{"compound": "Ni2Cu3", "space_group": "Immm", "method": "EAM (force field)", "cell volume per atom [Å³/atom]": 11.6}
{"compound": "RuCoNi₂", "space_group": "Cm, No. 8", "method": "PBEsol", "cell volume per atom [Å³/atom]": 11.3}
{"compound": "MgMnMo₂N₄", "space_group": "P3̄m1, No. 164", "method": "SevenNet-l3i5 (machine-learned potential)", "cell volume per atom [Å³/atom]": 9.8}
{"compound": "Te", "space_group": "P4/mmm", "method": "PET-OMat-S (machine-learned potential)", "cell volume per atom [Å³/atom]": 32.9, "expt.": "Te (P3121): volume = 34.00 Å³/atom (diffraction)"}
{"compound": "Pd₂Cd₃HgAl₂", "space_group": "Pm, No. 6", "method": "PBEsol", "cell volume per atom [Å³/atom]": 18.4}
{"compound": "ordered In₀.₈Ga₀.₂Sb", "space_group": "I4̄m2, No. 119", "method": "MACE-MPA-0 (machine-learned potential)", "cell volume per atom [Å³/atom]": 34.8}
{"compound": "Li₂HfN₂", "space_group": "P3̄m1, No. 164", "method": "PET-OMat-S (machine-learned potential)", "cell volume per atom [Å³/atom]": 10.0}
{"compound": "InGaPAs", "space_group": "R3m, No. 160", "method": "PET-MAD-S 1.6 (machine-learned potential)", "cell volume per atom [Å³/atom]": 24.3}